Calculations on La5Si3 (lanthanum silicide) (I4/mcm, no. 140) with vdW-DF2 yield a volume per atom of 30.4 A^3/atom. Experiment gives La5Si3 (I4/mcm) a volume of 28.05 Å³/atom (diffraction).

With HSE06+D3, we obtain for PbBrF (P4/nmm) a theoretical direct gap Eg^dir of 3.54 eV.

With r2SCAN+D4, we obtain for pyrite-type MnTe2 a unit-cell parameter a of 6.908 Å. In experiments on it, a = 6.95 Å (C2 (pyrite type), diffraction).

With G0W0 from r2SCAN, plus r2SCAN's shift by spin-orbit coupling, we obtain for AgNbO3 (silver niobium oxide) (Pbcm, no. 57) (at the r2SCAN geometry) a theoretical direct gap Eg^dir of 3.31 eV. Experimentally, it has a band gap of 2.8 eV (polycrystal, UV-vis absorption).

Calculations on Er2CdS4 (erbium cadmium sulfide) (Fd-3m, no. 227) with revPBE yield a unit-cell parameter a of 11.311 Å. As measured, it has a = 11.19 Å (spinel).

Calculations on K3Mo10O30 (C2/m) with vdW-DF-cx yield a formation energy per atom of -2.08 eV per atom.

Calculations on stibnite Sb2S3 (r2SCAN+rVV10 optimized structure) with r2SCAN+rVV10 with independent particles and G0W0's gap (remark: at long wavelengths) yield an index of refraction (n) of 3.34 and a birefringence Δn of 0.542. In the lab, it shows a refractive index of 4.49 (stibnite, single crystal, at 589 nm, smaller of two measured principal indices) and a size of the birefringence of 0.37 (stibnite, single crystal, at 431 nm, difference of two measured principal indices).

Calculations on ErPdSb (erbium palladium antimonide) (F-43m, no. 216) with r2SCAN+D4 yield a volume per atom of 22.9 A^3/atom.